DFT results

Formula  Symmetry  System  Theory  Remark  Result  lab value
V2S3  R-3c  pressure: 4 GPa  r²SCAN  -  volume 15.1 Å³/atom  -
Li3MoSe3F3  R3  -  GGA-PBEsol  -  calculated band gap 0.00 eV  -
TiNbWAl  P4mm  -  HSE  -  lowest optical phonon at the zone centre (negative if imaginary) 145.0 cm⁻¹  -
D03 Fe3Ga  -  pressure: 4 GPa  HISS  -  volume 12.5 Å³/atom  Fe3Ga (Pm-3m) at ambient pressure: volume = 12.67 Å³/atom (diffraction)
TiNbP2  R3m  -  GGA-PBEsol  -  resistivity times mean free path, ρλ (mean over directions) 12.50 10⁻¹⁶ Ω m²; resistivity times mean free path, ρλ (in the basal plane) 14.09 10⁻¹⁶ Ω m²; resistivity times mean free path, ρλ (along c) 10.19 10⁻¹⁶ Ω m²; Poisson's ratio (Hill average) 0.275; longitudinal speed of sound in a polycrystal 7.253 km/s; transverse speed of sound in a polycrystal 4.038 km/s  -
RbAs  Cmcm  keeping the CsAs lattice  r²SCAN  doubtful  mean Fermi velocity 4.195 10⁵ m/s  -
A15 Mo3Ga  Pm-3n  -  r²SCAN  -  energy of formation -0.19 eV/atom  formation enthalpy = -66.4 kJ/mol (powder, high-temperature direct synthesis calorimetry)
RbBa2SbO  P4/mmm  -  MACE-MPA-0 (machine-learned potential)  -  shear modulus (Hill average) 21.40 GPa; Young's modulus (Hill average) 54.02 GPa; elastic constant C11 73.15 GPa; elastic constant C12 28.33 GPa; elastic constant C13 16.60 GPa; elastic constant C33 72.34 GPa  -